First-principles data

In experiments on CrSBr (orthorhombic FeOCl-type, Pmmn) at ambient pressure, the ordered moment is 3.09 μB (for Cr, 1.8 K, neutron powder diffraction). According to r2SCAN+rVV10, CrSBr in Pmmn (at 6 gigapascals) has a largest atomic spin magnetic moment of 3.013 Bohr magnetons.
At the MACE-MPA-0 (machine-learned potential) level, SnSiGe2O8 in Imm2 shows a V/N of 10.0 Å3/atom.
When unstrained Te (P3121) is measured, the band gap is 0.33 eV (298 K). At the PBE+D3(BJ) level, trigonal Te in P3_221 (uniaxial [1-100] strain of +1%) (remark: doubtful: the gap is so narrow that the bands may be crossed or inverted) shows a calculated minimum direct band gap of 0.051 eV.
At the PBE0 level, Al3As2Sb in Cm (lattice fixed to that of Ga3As2Sb) shows a calculated minimum direct band gap of 2.050 eV.
At the HSE06@PBE level, BaNCSCl in P21/m shows a calculated minimum direct band gap of 5.357 eV.
According to LDA, tetragonal CsO2 in I4/mmm (at 4 GPa) has a near-Fermi-level density of states (DOS, window half-width ≈ 0.2 eV) of 1.906 states/eV per atom and a ⟨v_F⟩ of 1.251 10⁵ m/s.
At the RPBE level, RuIr2Ni3Si3 in Amm2 shows a calculated E_gap of 0.00 eV.
At the PBE level, a sheet of HfSn2Te3S2Se (+1% biaxial strain in its plane) shows a near-Fermi-level density of states (DOS, window half-width ≈ 0.2 eV) of 0.231 states/eV per atom, a strain energy of 1.831 meV atom⁻¹ and an average in-plane stress σ_2D (+ tensile, − compressive) of 0.613 N/m.
According to rSCAN, magnesite (MgCO3) in R-3c has a calculated E_gap of 5.72 eV.
At the r²SCAN level, HfVSn2S8 in C2/m (remark: doubtful: it includes the strain energy of another functional's geometry) shows a formation energy from the elements of -0.89 eV per atom.
In the lab, Zn2V2O7 (C2/m) shows a volume of 12.71 Å³/atom (diffraction). At the PET-OMAD-S (machine-learned potential) level, β-Zn2V2O7 in C2/m (remark: doubtful: it relaxed to a cell whose proportions differ from the given one's by over 8%) shows a V/N of 12.0 Å3/atom.
At the PBE+U level, CaLuCrO4 in Cmcm shows a formation energy from the elements of -3.12 eV per atom.
According to optB86b-vdW, NaMgAs in P4/nmm ((001)-plane biaxial strain: -1.5%) has a strain energy of 2.859 meV atom⁻¹ and an average in-plane normal stress (+ tensile, − compressive) of -1.236 GPa.
At the PBE level, Fe3Al in Pm-3m (at 12 GPa) shows a V/N of 11.4 Å3/atom.
According to HSE06, a sheet of HfSnS4 has a VBM depth below vacuum of 7.18 eV.
At the LDA level, TaNb3Si2C6 in P3m1 shows a near-Fermi-level density of states (DOS, window half-width ≈ 0.4 eV) of 0.387 states/eV per atom.